DFT results

ordered Hf0.5Zr0.5GeO4 (#21)
functional: SevenNet-l3i5 (machine-learned potential)
remark: without LO-TO splitting
highest Γ-point phonon frequency: 826 1/cm

ordered Ba0.5Ca0.5SnO3 (#123)
functional: HSE06@PBE
calculated direct band gap: 3.733 eV

ordered Cd0.5Zn0.5S (#186), +1% biaxial strain in the (10-10) plane
functional: GGA-PBEsol
c: 13.19 Å
density: 4.536 g/cc
average nearest-neighbour interatomic distance: 2.380 Å
shortest S–X distance (X in the first shell): 2.325 Å
longest S–neighbour distance in the first coordination sphere: 2.525 Å
strain perpendicular to the (10-10) plane: -1.026 %

Sb (#229)
functional: SevenNet-0 (machine-learned potential)
cell volume per atom: 27 Å³/atom
lab value: Sb (R-3m): volume 30.21 Å³/atom (299 K, diffraction)

Al3PAs2 (I-4m2)
functional: RPBE
static k value: 11

AuInSi (#107)
functional: GGA-PBEsol
formation energy from the elements: 0.1 eV per atom

TiRu3Al6 (#38), at 20 GPa
functional: r²SCAN
DOS near EF (about ±0.2 eV): 0.315 states/eV per atom

ordered Hf0.25Zr0.25Ti0.5O2 (#21), +3% biaxial strain in the (001) plane
functional: PET-MAD-S 1.6 (machine-learned potential)
cell volume per atom: 13 Å³/atom

AlB2 (P6/mmm), -4.5% biaxial strain in the (0001) plane
functional: GGA-PBEsol
cell volume per atom: 8 Å³/atom

Ru5Pt3 (#25), -1% uniaxial strain along [100]
functional: PET-OMAD-S (machine-learned potential)
strain-induced change in total energy: 1.765 meV/atom
applied uniaxial stress (σ > 0 for tension): -4.125 GPa

zinc-blende GeC, +1% biaxial strain in the (001) plane
functional: GGA-PBEsol
static k value: 11

Cr2HfZrN4 (P2/m), on the lattice of Cr2HfTiN4
functional: GGA-PBE
total magnetic moment per atom: 0.5 μB per atom

Ta5HfC6 (P-3m1)
functional: PET-MAD-S 1.6 (machine-learned potential)
lowest zone-centre optic mode frequency (negative when imaginary): 69.04 1/cm

Ag2CuAl (P3m1), at 5 GPa
functional: r²SCAN
lattice constant a: 2.808 Å
c: 8.648 Å
density: 8.609 g/cc
average nearest-neighbour interatomic distance: 2.604 Å
average Al-site bond length (12 nearest neighbors): 2.711 Å

ordered Si0.5Ge0.5 (#156)
functional: GW (G0W0 from PBE)
calculated band gap: 0.9 eV
lab value: Si0.5Ge0.5 (alloy, amorphous): optical gap 1.45 eV (film, hydrogenated a-Si,Ge:H, about 50 at.% Ge, glow discharge, Tauc plot)

HfNbTi2O8 (Pmmm), +2% biaxial strain in the (100) plane
functional: r²SCAN
remark: doubtful
DOS near EF (about ±0.4 eV): 0.245 states/eV per atom
spin polarisation of the electronic states near the Fermi level: 56.72 %

Cd3SnSe3Te (#156), on the lattice of Cd3ZnSe3Te
functional: PET-OMAD-S (machine-learned potential)
lowest zone-centre optic mode frequency (negative when imaginary): -33.15 1/cm

NaAuClI (#25)
functional: GW (G0W0 from PBE)
calculated direct band gap: 2.327 eV

Sc2InN3 (#164), +2% biaxial strain in the (10-10) plane, other dimensions held
functional: r2SCAN+D3(BJ)
harmonic mean of the directional hole effective masses: 0.444 m₀

Cs2NaAlF6 (#225), on the lattice of Cs2NaFeF6
functional: CHGNet 0.3.0 (machine-learned potential)
GH: 8.02 GPa
VRH Young's modulus: 21.99 GPa
single-crystal elastic constant C11: 30.60 GPa
single-crystal elastic constant C12: 27.45 GPa
single-crystal elastic constant C44: 19.80 GPa
νH: 0.371

PtCd2Zn (#123), +2% uniaxial strain along [001]
functional: optB88-vdW
remark: doubtful
strain-induced change in total energy: 1.874 meV/atom

CaCo2HfO6 (#155)
functional: BLYP
remark: doubtful: it includes the strain energy of another functional's geometry
formation energy from the elements: -2.1 eV per atom

Na2Br3 (#167)
functional: PW91
DOS near EF (about ±0.2 eV): 0.836 states/eV per atom

CoPt2Ni3 (#8), +0.8% biaxial strain in the (100) plane
functional: MACE-MPA-0 (machine-learned potential)
strain-induced change in total energy: 1.242 meV/atom
direction-averaged in-plane stress σip (positive for tension): 1.908 GPa

Cd2SiMoO7 (#8), -2% uniaxial strain along [010]
functional: GGA-PBEsol
strain-induced change in total energy: 0.998 meV/atom
applied uniaxial stress (σ > 0 for tension): -0.966 GPa

AgBiV4O12 (#2), at 5 GPa
functional: LDA
calculated band gap: 0.7 eV

Ga4TeSe2S (P3m1)
functional: PBE+D3(BJ)
lattice constant a: 3.810 Å
c: 15.95 Å
density: 4.939 g/cc
average nearest-neighbour interatomic distance: 2.467 Å

Ge2Sc2Se2Te3 (#8)
functional: GGA-PBEsol
formation energy from the elements: -0.8 eV per atom

corundum-type Cr2O3, +1% biaxial strain in the (10-10) plane
functional: rigid-ion Morse (force field)
strain-induced change in total energy: 2.409 meV/atom
direction-averaged in-plane stress σip (positive for tension): 3.913 GPa

RbBF4 (#127)
functional: LDA
remark: doubtful: it relaxed to a cell whose proportions differ from the given one's by over 8%
harmonic mean of the directional hole effective masses: 5.277 m₀

W4S5Se3 (Cm), +1% biaxial strain in the (100) plane
functional: GFN1-xTB (tight binding)
calculated band gap: 1.8 eV

NaAgCl2 (#164)
functional: GGA-PBE
energy difference ΔE with respect to the P3m1 ordered configuration: -1.569 meV/atom